Computed values

1. wurtzite cadmium sulphide (P6₃mc, #186): AM05 calculated electronic band gap 1.17 eV [experimental value: band gap 2.42 eV (hexagonal)]
2. ZnHfO₃ (zinc hafnium oxide) (R3c, #161): r2SCAN0 calculated electronic band gap 6.66 eV
3. Ti₂TaAl₃ intermetallic (Cmmm, #65), -3.6% strain applied along the [100] axis: AM05 calculated electronic band gap 0.00 eV
4. U₂CoPtSn intermetallic (Pmc2₁, #26): OFR2 calculated electronic band gap 0.00 eV
5. Ba2Pd3O5 (Cmmm): HSE06 hybrid DFT (remark: doubtful) calculated electronic band gap 0.91 eV
6. ordered In₀.₅Ga₀.₅P₀.₅Sb₀.₅ (P222₁, #17), ε_biax = +1% in the (001) plane: PBEsol0 (remark: doubtful: the run may have ended in a false, metastable or unconverged electronic or spin state) calculated electronic band gap 0.46 eV
7. BaAuZn₂Pb intermetallic (I4mm, #107): v2-sregTM calculated electronic band gap 0.00 eV
8. CuAu-ordered GaP₀.₅As₀.₅, (001) biaxial strain, ε_∥ = +2%, ε_⊥ = 0: HSE06@PBE calculated electronic band gap 1.54 eV [experimental value: unstrained GaP0.5As0.5 (alloy, F-43m): band gap 2.0 eV (300 K)]
9. WSeS (tungsten sulfoselenide) (C2/m, #12), C2/m atomic arrangement with 55% mixed pairs: HSE06+D3 calculated electronic band gap 1.55 eV [experimental value: WSeS (P3m1): optical gap 1.9 eV (film, 1 layer, 0 K, photoluminescence)]
10. MgCo2F6 (P-31m): vdW-DF-cx calculated electronic band gap 0.00 eV
11. Ti₅WZn₂ intermetallic (I4/mmm, #139): HSE06 hybrid DFT calculated electronic band gap 0.00 eV
12. Li₂MgSiS₄ (Aem2, #39): HSE03 calculated electronic band gap 0.63 eV